Simulation summary

* anhydrous lithium hydroxide (No. 129): r2SCAN+rVV10 ρ 1.56 g/cm^3, cohesive energy E_c 3.93 eV per atom [measured: density 1.46 g/cm³ (tetragonal, 298 K), cohesive energy 1111.1 kJ/mol (298 K)]
* CoSbS (P3m1): r2SCAN ρ 5.82 g/cm^3, decomposition energy ΔE_d (compound minus competing phases) 254 meV atom⁻¹, cohesive energy E_c 3.52 eV per atom, Fermi-level density of states 0.35 per eV per atom [measured: CoSbS (paracostibite, Pbca): density 7.1 g/cm³ (X-ray density from cell)]
* K3CrCl5 (No. 15): r2SCAN+U+rVV10 (remark: the magnetic order is undecided) largest atomic magnetic moment 3.41 μ_B, magnetisation μ_0M 0.20 T, energy gain of the FM state over the most stable alternative spin configuration 0.0 meV per magnetic atom
* YCuAs (No. 62): r2SCAN ρ 6.84 g/cm^3, decomposition energy ΔE_d (compound minus competing phases) 329 meV atom⁻¹, cohesive energy E_c 4.51 eV per atom, Fermi-level density of states 0.47 per eV per atom
* KCo2Ga4 (No. 139): r2SCAN G 20 GPa, Young's modulus of elasticity 52 GPa
* thortveitite-type indium pyrosilicate, gap: HSE06, wavelength: 589, thickness: 500: r2SCAN with independent particles and HSE06's gap, at 589 nm sub-direct-gap refractive index n(589 nm) 1.76, birefringence at 589 nm (if below the direct band gap) 0.069
* Zr2FeP2 (No. 194), spin polarization neglected: r2SCAN volume 15.9 Å3/atom
* stannous telluride (No. 62): HSE06 computed smallest valence-to-conduction band separation at the same k-point 0.95 eV [measured: SnTe (NaCl type, Fm-3m): band gap 0.3 eV]
* Sr3CoN3 (No. 176): PBEsol E_f -0.62 eV per atom
* FeMoCl6 (P2): r2SCAN+U+rVV10 net magnetic moment μ 0.25 μB per atom
* KAuS (No. 63): G0W0 from HSE06 minimum direct energy gap E_g from HSE06-based G₀W₀ 4.11 eV, G0W0 offset of the lowest direct gap above the band gap (HSE06 starting point) 0.25 eV
* potassium borofluoride (No. 88): PBE volume 14.6 Å3/atom [measured: KBF4 (Pnma): volume 11.61 Å³/atom (diffraction)]